First-principles data

Within r2SCAN, SrCaRu2O6 [Imm2] is found to have a volume of 11.9 Å^3/atom.
Within r2SCAN, HfTi2VO8 [Pm] (+0.8% strain applied along the [100] axis) is found to have a largest single-site spin moment (m_max) of 0.784 μB, a strain energy of 0.311 meV atom⁻¹ and a σ_uniaxial (tensile > 0) of 1.226 GPa.
PbZnSe2 [P3m1] (external pressure of 1 GPa) was studied in r2SCAN, where its computed band gap equals 0.84 eV.
As measured, NiF2 (P42/mnm) has a C11 of 145 GPa (300 K, ultrasonic pulse superposition), a C12 of 110.4 GPa (300 K, ultrasonic pulse superposition), a C13 of 90.9 GPa (300 K, ultrasonic pulse superposition), a C33 of 220.8 GPa (300 K, ultrasonic pulse superposition), a C44 of 46.5 GPa (300 K, ultrasonic pulse superposition) and an ordered moment of 2 μB (rutile, for Ni). rutile NiF2 was studied in PBEsol (remark: not the ground state; doubtful), where its C11 equals 38.84 GPa, its C12 equals 220.3 GPa, its C13 equals 101.2 GPa, its C33 equals 226.8 GPa, its C44 equals 42.61 GPa and its largest single-site spin moment (m_max) equals 1.699 μB.